First-principles data

With HSE12+SOC, we obtain for CaRuGa$_2$ [P4/mmm, no. 123] a volume of 18 Å³ per atom. With MEAM (force field), we obtain for L10 VPt (+4.5% (100) biaxial strain) a volume of 15 Å³ per atom. In the lab, unstrained VPt (P4/mmm) shows a volume of 14.08 Å³/atom (diffraction). With optB88-vdW, we obtain for ordered CdSe$_{0.8}$Te$_{0.2}$ [I4/m, no. 87] a volume of 25 Å³ per atom. With GGA-PBEsol, we obtain for CdPbF$_6$ [R$\bar{3}$, no. 148] (+3% (0001) biaxial strain) a volume of 17 Å³ per atom.